* hexagonal graphite (carbon): r²SCAN+rVV10 (remark: without LO-TO splitting) top optical phonon 1549 cm-1; vs observed: highest zone-centre phonon 1588 cm⁻¹ (hexagonal graphite, 298 K, E1u mode, infrared-active, infrared reflectance)
* B2 YAu: GGA-PBE (remark: without LO-TO splitting) top optical phonon 96 cm-1
* Cu3AgCl4 [P-43m, #215]: PET-OMAD-S+D3(BJ) (machine-learned potential) (remark: without LO-TO splitting) top optical phonon 259 cm-1
* wurtzite aluminum nitride [P6_3mc, #186]: GGA-PBE (remark: without LO-TO splitting) top optical phonon 706 cm-1; vs observed: AlN (F-43m): highest zone-centre phonon 646 cm⁻¹ (film, infrared spectroscopic ellipsometry)
* BaAlSi [P-6m2], -1.5% biaxial strain in the (0001) plane: r²SCAN (remark: without LO-TO splitting) top optical phonon 444 cm-1
* hcp iron [P6_3/mmc, #194]: r²SCAN+rVV10 (remark: without LO-TO splitting) top optical phonon 344 cm-1
* CdIn2SiO6 [P-6m2, #187]: MACE-MPA-0 (machine-learned potential) (remark: without LO-TO splitting) top optical phonon 1006 cm-1
* EuHfO2S [P4/mmm, #123]: MACE-MPA-0 (machine-learned potential) (remark: without LO-TO splitting) top optical phonon 486 cm-1
* Mn2Fe3PdNi4 [P4mm]: SevenNet-0 (machine-learned potential) (remark: without LO-TO splitting) top optical phonon 339 cm-1
* delta-Ni2Al3 [P-3m1]: r²SCAN (remark: without LO-TO splitting) top optical phonon 384 cm-1
* Si3Ge5 [P-43m, #215], (001)-plane biaxial strain: +1%, cell clamped out of plane: LDA (remark: without LO-TO splitting) top optical phonon 402 cm-1
* ScAl3O6 [R3, #146], +3.6% strain applied along the [0001] axis: rigid-ion Morse (force field) (remark: without LO-TO splitting) top optical phonon 848 cm-1
* Co3Pt2Pd2 [I4/mmm, #139]: PET-OMat-S (machine-learned potential) (remark: without LO-TO splitting) top optical phonon 229 cm-1
* YAl2InN4 [I-4m2, #119]: PET-MAD-S 1.6 (machine-learned potential) (remark: without LO-TO splitting) top optical phonon 661 cm-1
* hcp osmium: r²SCAN (remark: without LO-TO splitting) top optical phonon 219 cm-1
* Al2AsSb [R3m]: PET-OMAD-S (machine-learned potential) (remark: without LO-TO splitting) top optical phonon 350 cm-1
* ScCu2InO4 [C2/m, #12], +3% strain applied along the [001] axis: GGA-PBEsol (remark: without LO-TO splitting) top optical phonon 673 cm-1
* hexagonal diamond silicon: PW91 (remark: without LO-TO splitting) top optical phonon 497 cm-1; vs observed: highest zone-centre phonon 516 cm⁻¹ (4-layer polytype, powder, Raman at room temperature)
* rock-salt lithium chloride, +2% isotropic strain within the (110) plane: LDA (remark: without LO-TO splitting) top optical phonon 222 cm-1; vs observed: LiCl (Fm-3m): highest zone-centre phonon 201 cm⁻¹ (film, far-infrared transmission)
* Ga6O [R-3m, #166]: MACE-MPA-0 (machine-learned potential) (remark: without LO-TO splitting) top optical phonon 506 cm-1
* ScInAl2N4 [P3m1, #156], -0.75% isotropic strain within the (11-20) plane: GGA-PBE (remark: without LO-TO splitting) top optical phonon 778 cm-1
* rock-salt tin monoselenide [Fm-3m, #225], -1.5% strain applied along the [001] axis: GGA-PBEsol (remark: without LO-TO splitting) top optical phonon 61 cm-1
* rutile-type iridium oxide, +2% strain applied along the [001] axis: PET-OMAD-S (machine-learned potential) (remark: without LO-TO splitting) top optical phonon 769 cm-1; vs observed: unstrained IrO2 (rutile, P42/mnm): highest zone-centre phonon 752 cm⁻¹ (Raman scattering)
* Ga4P2AsSb [R3m]: r²SCAN (remark: without LO-TO splitting) top optical phonon 369 cm-1